DFT results

With DFT-PBEsol, we obtain for Sr2La2O2S3 in C2/m an elastic Debye temperature of 284.2 K. With DFT (r2SCAN), we obtain for InRhTiMg in F-43m (keeping the MgTiRhAl lattice) (remark: without LO-TO splitting) a highest zone-center phonon frequency of 355 cm-1. Calculations on Ta8Al in I4/mmm (-1% biaxial strain in the (001) plane) with EAM (force field) (remark: without LO-TO splitting) yield a highest zone-center phonon frequency of 244 cm-1. With vdW-DF-cx, we obtain for chalcopyrite copper indium sulfide (-1.5% biaxial strain parallel to (001)) a volume of 21.2 Å³/atom. As measured, unstrained CuInS2 (I-42d) has a volume of 21.22 Å³/atom (diffraction).